Q: What does GGA-PBEsol give for Ni (space group R-3m) (remark: doubtful: it relaxed to a cell whose proportions differ from the given one's by over 8%)?
A: The electronic density of states near the Fermi level (within about 0.4 eV) is 1.573 states/eV per atom, the spin polarization ratio near the Fermi energy is -69.15 % and the largest on-site spin moment is 0.666 Bohr magnetons.
In the lab, Ni (Fm-3m) shows an ordered moment of 0.62 μB (for Ni, neutron scattering).

Q: What does HSE06 hybrid DFT give for Au_Ga in tetragonal LaCu2GaGe (space group I4mm, tetragonal) (1 of 5 replaced)?
A: The electronic density of states near the Fermi level (within about 0.4 eV) is 0.330 states/eV per atom.

Task: estimate the DFT-LDA result for Ga_Pd^× in hexagonal Sr2PdGa3 (space group P-6m2, hexagonal) (24 atoms/cell).
Answer: electronic density of states near the Fermi level (within about 0.4 eV) 0.565 states/eV per atom

Q: What does r2SCAN meta-GGA give for Hf substituting for Ti in TiFe3C (space group Pm-3m) (1 in 8)?
A: The electronic density of states near the Fermi level (within about 0.4 eV) is 0.544 states/eV per atom.

Task: estimate the HSEsol result for Bi_Pd in tetragonal PdNiGe (space group P4/nmm, tetragonal) (1 of 8 replaced).
Answer: electronic density of states near the Fermi level (within about 0.4 eV) 0.294 states/eV per atom

Q: What does BEEF-vdW give for Nb_Co^× (site 2 of 2) in tetragonal TiTaNb2Co8 (space group P-4m2, tetragonal) (24 atoms/cell)?
A: The electronic density of states near the Fermi level (within about 0.4 eV) is 1.460 states/eV per atom, the spin polarization ratio near the Fermi energy is -7.64 %, the total spin magnetic moment of the cell is 3.826 Bohr magnetons and the largest on-site spin moment is 0.491 Bohr magnetons.

Task: estimate the r2SCAN+SOC result for v_Ti^× (13-fold site) in hexagonal Ti6VSb2 (space group P-62m, hexagonal) (27 atoms/cell).
Answer: electronic density of states near the Fermi level (within about 0.4 eV) 0.985 states/eV per atom

Task: estimate the r2SCAN meta-GGA result for L10 NiFe.
Answer: electronic density of states near the Fermi level (within about 0.4 eV) 0.590 states/eV per atom, spin polarization ratio near the Fermi energy -55.23 % and largest on-site spin moment 3.040 Bohr magnetons
When Fe0.5Ni0.5 (alloy, Fm-3m) is measured, the ordered moment is 2.6 μB (for Fe, neutron diffraction and magnetometry).